AlIn₂PSb₂ (space group Cm, No. 8) by DFT-LDA -> computed energy gap between occupied and unoccupied states 0.000 eV
TaRuRhGa (space group I-4m2) by DFT (PBEsol) (remark: without LO-TO splitting) -> highest phonon wavenumber at q = 0 (without LO–TO splitting) 226 cm^-1
MgGeSbAs (space group I2₁2₁2₁, No. 24) by MS2 -> mean atomic volume 27.7 Å³/atom
PdLaGeN(100) surface (space group P4/nmm, No. 129), 7.9 Å film by DFT (PBEsol) -> density of states within about 0.2 eV of the Fermi energy 0.513 states/eV per atom
GaAlNAs (space group Pmn21), (110) surface, 12.6 Å film by DFT (PBEsol) -> mean distance to the closest neighbouring atom 2.021 angstrom, slab thickness d between the centres of the outermost atoms 14.25 angstrom, smallest interatomic separation 1.821 angstrom
NiFeCoO₄ (space group Imma, No. 74), V_O× (next to 2 Co, 1 Fe and 1 Ni), 28-atom cell, from the pure elements by DFT (r2SCAN) (remark: doubtful: the run may have ended in a false, metastable or unconverged electronic or spin state) -> E_form 5.64 eV
plumbous oxide(010) surface (space group P2₁2₁2₁, No. 19), 8.2 Å film by DFT-LDA -> computed energy band gap 2.10 eV; vs measured: PbO (P4/nmm): band gap 1.94 eV (an indirect gap, at 300 K, by optical absorption, on a single crystal)
TiSc₃N₄ (space group Pm3̄m, No. 221), Cd_Sc, 8.33% Cd by DFT (PBEsol) -> density of states within about 0.4 eV of the Fermi energy 0.166 states/eV per atom
Ag₅PtNi₃ (space group Imm2, No. 44) by DFT (r2SCAN) -> computed energy band gap 0.00 eV
SrPb₃O₄ (space group Cmmm, No. 65) by hybrid DFT (HSE06) -> theoretical density 9.130 g/cc, mean distance to the closest neighbouring atom 2.575 angstrom, unit-cell parameter a 7.367 angstrom, lattice parameter b 10.39 angstrom, c-axis length 3.674 angstrom, mean bond length at the Pb site for 6-fold coordination 2.616 angstrom
AgBiW2O8 (space group I-4) by mBJ -> computed largest eigenvalue gap in the neighborhood of the Fermi level 2.511 eV, computed energy gap between occupied and unoccupied states 2.511 eV
SnGe₁₁ (space group C2, No. 5), Sb_Ge (site 4 of 6), 1 in 22 by r²SCAN+SOC (remark: doubtful: it includes the strain energy of another functional's geometry) -> ΔE_sub 0.47 eV
A15 IrMo₃, Pt_Ir, 1 in 8 by DFT (PBEsol) -> ΔE_sub -0.06 eV
Zr₅Ge₂Sb (space group Fmmm, No. 69), Sb_Ge×, 32-atom cell, from the pure elements by DFT-LDA (remark: doubtful: it includes the strain energy of another functional's geometry) -> E_form 0.17 eV
Ir₅V(010) surface (space group Cmmm, No. 65), 11.4 Å film by DFT (r2SCAN) -> E_vac − EF 5.07 eV
ordered Mg₀.₄Hg₀.₂Zn₀.₄Se(112̄0) surface (space group R3m, No. 160), 4.1 Å film by DFT (r2SCAN) -> computed energy band gap 2.51 eV
Co₃Fe₄ (space group R3̄m, No. 166) by r²SCAN+rVV10 -> density of states within about 0.2 eV of the Fermi energy 0.390 states/eV per atom, spin polarization near the Fermi level -31.63 %, highest spin magnetic moment among all atomic sites 3.007 Bohr magnetons
Cu₃Zr (space group C2/m, No. 12), Cu_Zr× (16-fold site), 36-atom cell by DFT (r2SCAN) -> density of states within about 0.4 eV of the Fermi energy 0.750 states/eV per atom
Hg3Zn4S7 (space group I-4m2), Cl substituting for S (site 2 of 4), 1 in 14 by hybrid DFT (HSE06) -> computed largest eigenvalue gap in the neighborhood of the Fermi level 1.163 eV, computed energy gap between occupied and unoccupied states 0.000 eV
AgAu₂ (space group Cmcm, No. 63) by DFT (PBEsol) -> computed energy band gap 0.00 eV
AlPtLu (space group Pnma, No. 62), Hf_Lu, 1 in 8 by TM -> density of states within about 0.4 eV of the Fermi energy 0.495 states/eV per atom
cadmium tin diphosphide chalcopyrite, Lu_Sn, 1 in 8 by DFT (r2SCAN) -> computed largest eigenvalue gap in the neighborhood of the Fermi level 1.064 eV, computed energy gap between occupied and unoccupied states 0.000 eV; vs measured: undoped CdSnP2 (chalcopyrite, I-42d): band gap 1.17 eV (direct, lowest interband transition A)
ordered Ga₀.₇₅Al₀.₂₅P₀.₆₂₅Sb₀.₃₇₅ (space group R3m, No. 160) by DFT (PBEsol) -> single-crystal elastic constant C33 142.9 GPa, single-crystal elastic constant C44 33.88 GPa, Poisson's ratio (Voigt–Reuss–Hill average) 0.257, hardness (Vickers, empirical estimate) 5.890 GPa
CdCoC2O6 (space group R-3), neutral Co vacancy, 40-atom cell by DFT (PBEsol) -> total spin moment ms of the cell 7 Bohr magnetons, highest spin magnetic moment among all atomic sites 2.755 Bohr magnetons
TbIrSi3 (space group I4mm), Ga substituting for Si (5-fold site), 1 in 15 by PET-OMat-S (machine-learned potential) -> ΔE_sub 0.33 eV
Ag₆Rh₂ScMg₇ (space group I4mm, No. 107) by hybrid DFT (HSE06) -> mean atomic volume 17.7 Å³/atom
orthorhombic ruthenium diboride, Lu_Ru, 1 in 8 by DFT (r2SCAN) -> unit-cell parameter a 2.888 angstrom, lattice parameter b 4.656 angstrom, c-axis length 4.130 angstrom, average bond length at the dopant site (8 nearest neighbors) 2.347 angstrom, per-atom volume change ΔV/V0 3.268 %
Mn5Si3-type Y₅Si₃, Pb_Si, 1 in 12 by DFT-LDA -> ΔE_sub 0.28 eV
HgIn2PbCl4 (space group C2/m), Cd substituting for In, 1 in 6 by r²SCAN+SOC -> ΔE_sub 0.47 eV
Y₃Mg₂Ca (space group P4/mmm, No. 123) by DFT (r2SCAN) -> mean atomic volume 31.1 Å³/atom
In₂VZr₃C₂ (space group P3m1, No. 156) by PBEsol+DMFT -> largest long-lived d-shell local moment in the paramagnetic state 0.388 Bohr magnetons, largest equal-time local magnetic moment of any d shell 1.885 Bohr magnetons
ZrAg₃KSeS₃ (space group R3m, No. 160) by hybrid DFT (HSE06) -> computed energy band gap 2.30 eV